Simulation summary

Task: estimate the BLYP result for Ti₃Ta₂Ru₅ (space group P2/m).
Answer: average volume per atom 15.8 Å³ per atom

Q: What does MACE-MPA-0 (machine-learned potential) give for KNa5Au2O2 (space group I4/mmm)?
A: The average volume per atom is 21.7 Å³ per atom.

Q: What does DFT-LDA give for InGa4AlSb6 (space group Pm)?
A: The average volume per atom is 28.9 Å³ per atom.

Task: estimate the MACE-MPA-0 (machine-learned potential) result for ordered Al₀.₅Ga₀.₅Sb (space group P3m1).
Answer: average volume per atom 29.9 Å³ per atom

Q: What does PET-MAD-S 1.6+D3(BJ) (machine-learned potential) give for zincblende GaAs?
A: The average volume per atom is 22.4 Å³ per atom.
When it is measured, the volume is 22.59 Å³/atom (diffraction).

Task: estimate the PET-MAD-S 1.6 (machine-learned potential) result for Ag (space group R3̄m).
Answer: average volume per atom 17.5 Å³ per atom
Experimentally, Ag (Fm-3m) has a volume of 16.87 Å³/atom (diffraction).

Q: What does GGA-PBEsol give for Si₅CGe₄ (space group Imm2)?
A: The average volume per atom is 18.7 Å³ per atom.

Q: What does PET-MAD-S 1.6 (machine-learned potential) give for stannite Cu₂CdGeSe₄ (space group I4̄2m)?
A: The average volume per atom is 23.2 Å³ per atom.